1. H2 Mn1 (I4/mmm), at a pressure of 10 GPa: PBEsol (remark: not the ground state) net magnetic moment μ 0.00 μ_B/atom
2. B27-TiB: MS-B86bl cell volume per atom 10.7 Å3/atom [measured: volume = 10.67 Å³/atom (diffraction)]
3. Ag6 Bi2 Cu1 (P-62m), cell parameters taken from CuAg6Sb2: r²SCAN (remark: doubtful: the k-mesh, or the interpolation on it, may be too coarse) density of states within about 0.2 eV of the Fermi energy 0.300 states/eV per atom
4. S6 Sn1 Ta1 Zr1 (Cm), (001) biaxial strain, ε = -1%: rev-vdW-DF2 density of states within about 0.2 eV of the Fermi energy 0.240 states/eV per atom, E_strained − E_unstrained 1.262 meV atom⁻¹, average of the two in-plane principal stresses (tension taken as positive) -0.867 GPa
5. Mo2 Ni3 Ru3 (P-6m2): PBEsol cell volume per atom 12.7 Å3/atom
6. Np1 Sn3 (Pm-3m): PBEsol cell volume per atom 23.8 Å3/atom [measured: volume = 24.77 Å³/atom (diffraction)]
7. F3 Ga1 V1 (Pm-3m): HSE06 cell length a 4.146 Å, calculated density 4.141 g/cm^3, nearest-neighbor distance averaged over all atoms 2.245 Å, shortest F nearest-neighbour distance 2.073 Å, longest F–neighbour distance in the first coordination sphere 2.073 Å
8. TiSn3S4Te4 (C2), +0.75% biaxial strain in the (100) plane: PBEsol cell volume per atom 26.9 Å3/atom